{"formula": "ReB2-type RuB2", "sg": "P63/mmc", "xc": "PET-MAD-S 1.6 (machine-learned potential)", "remark": "without LO-TO splitting", "highest phonon wavenumber at q = 0 (without LO–TO splitting) [cm-1]": 682}
{"formula": "magnesium selenide", "sg": "R3m", "xc": "PBEsol", "remark": "without LO-TO splitting", "highest phonon wavenumber at q = 0 (without LO–TO splitting) [cm-1]": 308}
{"formula": "CdZn3O4", "sg": "P-4m2", "case": "+0.5% [001] uniaxial strain", "xc": "HSE06", "remark": "without LO-TO splitting", "highest phonon wavenumber at q = 0 (without LO–TO splitting) [cm-1]": 550}
{"formula": "MoZn2Al", "sg": "P4/mmm", "xc": "PBEsol", "remark": "without LO-TO splitting", "highest phonon wavenumber at q = 0 (without LO–TO splitting) [cm-1]": 340}
{"formula": "Sc2Ni2Si", "sg": "Immm", "case": "-2.25% biaxial strain in the (001) plane, other dimensions held", "xc": "SevenNet-l3i5 (machine-learned potential)", "remark": "without LO-TO splitting", "highest phonon wavenumber at q = 0 (without LO–TO splitting) [cm-1]": 436}
{"formula": "HgBeZn2S2Se2", "sg": "P2", "xc": "r²SCAN", "remark": "without LO-TO splitting", "highest phonon wavenumber at q = 0 (without LO–TO splitting) [cm-1]": 459}
{"formula": "AsSeCl", "sg": "P3m1", "case": "(0001) in-plane biaxial strain of +3%, no out-of-plane cell relaxation", "xc": "vdW-DF-C09", "remark": "without LO-TO splitting", "highest phonon wavenumber at q = 0 (without LO–TO splitting) [cm-1]": 266}
{"formula": "AlB2-type TiB2", "sg": "P6/mmm", "case": "+1.2% biaxial strain in the (10-10) plane", "xc": "PET-MAD-S 1.6 (machine-learned potential)", "remark": "without LO-TO splitting", "highest phonon wavenumber at q = 0 (without LO–TO splitting) [cm-1]": 802}
{"formula": "Ca3Ga2As4", "sg": "C2/c", "case": "lattice parameters set to Ca3Ga2P4 values", "xc": "PBEsol", "remark": "without LO-TO splitting", "highest phonon wavenumber at q = 0 (without LO–TO splitting) [cm-1]": 303}
{"formula": "zinc-blende indium monobismuthide", "xc": "PBEsol", "remark": "without LO-TO splitting", "highest phonon wavenumber at q = 0 (without LO–TO splitting) [cm-1]": 140}
{"formula": "Cs3AuI2", "sg": "I4/mmm", "xc": "LDA", "remark": "without LO-TO splitting", "highest phonon wavenumber at q = 0 (without LO–TO splitting) [cm-1]": 83}
{"formula": "GaAlSeS", "sg": "P3m1", "xc": "PBEsol+D3(BJ)", "remark": "without LO-TO splitting", "highest phonon wavenumber at q = 0 (without LO–TO splitting) [cm-1]": 439}
{"formula": "MgPt6Pd", "sg": "Fm-3m", "xc": "HSE06", "remark": "without LO-TO splitting", "highest phonon wavenumber at q = 0 (without LO–TO splitting) [cm-1]": 275}
{"formula": "MgLu3O", "sg": "Pm-3m", "case": "+1% biaxial strain in the (111) plane", "xc": "r²SCAN", "remark": "without LO-TO splitting", "highest phonon wavenumber at q = 0 (without LO–TO splitting) [cm-1]": 354}
{"formula": "SrZnSi", "sg": "P6_3/mmc", "xc": "PBEsol", "remark": "without LO-TO splitting", "highest phonon wavenumber at q = 0 (without LO–TO splitting) [cm-1]": 293}
{"formula": "lithium iodide", "sg": "P-3m1", "case": "+1% [1-100] uniaxial strain, lateral dimensions fixed", "xc": "HSE06+D3", "remark": "without LO-TO splitting", "highest phonon wavenumber at q = 0 (without LO–TO splitting) [cm-1]": 285, "measured": "LiI (Fm-3m): highest zone-centre phonon = 144 cm⁻¹ (film, far-infrared transmission)"}
{"formula": "Na2MnI5Br", "sg": "I4mm", "xc": "PET-OMat-S (machine-learned potential)", "remark": "without LO-TO splitting", "highest phonon wavenumber at q = 0 (without LO–TO splitting) [cm-1]": 241}
{"formula": "In2Al3N4As", "sg": "R3m", "xc": "PET-OMAD-S (machine-learned potential)", "remark": "without LO-TO splitting", "highest phonon wavenumber at q = 0 (without LO–TO splitting) [cm-1]": 743}
{"formula": "Zn2SeTe", "sg": "P3m1", "case": "at 0.5 GPa", "xc": "HSE06", "remark": "without LO-TO splitting", "highest phonon wavenumber at q = 0 (without LO–TO splitting) [cm-1]": 234}
{"formula": "Mo2Ru3Ni", "sg": "P-6m2", "case": "under +4.5% shear between [11-20] and [1-100]", "xc": "SevenNet-l3i5 (machine-learned potential)", "remark": "without LO-TO splitting", "highest phonon wavenumber at q = 0 (without LO–TO splitting) [cm-1]": 238}
{"formula": "CdHg2Zn2Te5", "sg": "R3m", "xc": "r²SCAN", "remark": "without LO-TO splitting", "highest phonon wavenumber at q = 0 (without LO–TO splitting) [cm-1]": 186}
{"formula": "Be4Se3O", "sg": "P-43m", "xc": "r2SCAN+D4", "remark": "without LO-TO splitting", "highest phonon wavenumber at q = 0 (without LO–TO splitting) [cm-1]": 661}
{"formula": "InGa3PSb2As", "sg": "Pmm2", "case": "-2% [001] uniaxial strain", "xc": "r²SCAN", "remark": "without LO-TO splitting", "highest phonon wavenumber at q = 0 (without LO–TO splitting) [cm-1]": 311}
{"formula": "LaRu2Ge2", "sg": "I4/mmm", "xc": "optB88-vdW", "remark": "without LO-TO splitting", "highest phonon wavenumber at q = 0 (without LO–TO splitting) [cm-1]": 270}
{"formula": "MnGa2Al6", "sg": "P-62m", "xc": "PET-OMat-S (machine-learned potential)", "remark": "without LO-TO splitting", "highest phonon wavenumber at q = 0 (without LO–TO splitting) [cm-1]": 314}
{"formula": "GeTl2Se2O8", "sg": "R-3m", "xc": "PBEsol", "remark": "without LO-TO splitting", "highest phonon wavenumber at q = 0 (without LO–TO splitting) [cm-1]": 886}
{"formula": "CdRuPdIn", "sg": "F-43m", "xc": "PET-OMat-S (machine-learned potential)", "remark": "without LO-TO splitting", "highest phonon wavenumber at q = 0 (without LO–TO splitting) [cm-1]": 173}
{"formula": "rock-salt titanium(IV) carbide", "sg": "Fm-3m", "case": "+0.5% [110] uniaxial strain", "xc": "LDA", "remark": "without LO-TO splitting", "highest phonon wavenumber at q = 0 (without LO–TO splitting) [cm-1]": 555}
{"formula": "Y2Sc3In2N7", "sg": "R3m", "xc": "HSE06", "remark": "without LO-TO splitting", "highest phonon wavenumber at q = 0 (without LO–TO splitting) [cm-1]": 642}
{"formula": "Ge2ZrTiO8", "sg": "Cmm2", "xc": "PBEsol", "remark": "without LO-TO splitting", "highest phonon wavenumber at q = 0 (without LO–TO splitting) [cm-1]": 798}
{"formula": "KGaSi", "sg": "P63/mmc", "xc": "PET-MAD-S 1.6 (machine-learned potential)", "remark": "without LO-TO splitting", "highest phonon wavenumber at q = 0 (without LO–TO splitting) [cm-1]": 367}
{"formula": "Y3ZnIn2Al3", "sg": "P-62m", "xc": "PBEsol", "remark": "without LO-TO splitting", "highest phonon wavenumber at q = 0 (without LO–TO splitting) [cm-1]": 263}